Calculated properties

- hexagonal molybdenum disilicide, +3% [0001] uniaxial strain: DFT-PBEsol V/N 13.4 Å^3/atom; vs expt.: unstrained MoSi2 (I4/mmm): volume = 13.42 Å³/atom (diffraction)
- L12 triiron aluminide: MACE-MPA-0 (machine-learned potential) G<sub>VRH</sub> 43.42 GPa, Young's modulus (Voigt–Reuss–Hill average) 119.8 GPa, elastic stiffness constant C<sub>11</sub> 172.8 GPa, elastic stiffness constant C<sub>12</sub> 163.2 GPa, elastic stiffness constant C<sub>44</sub> 122.7 GPa, Hill-averaged Poisson ratio 0.380; vs expt.: Fe3Al (Fm-3m): Young's modulus = 140 GPa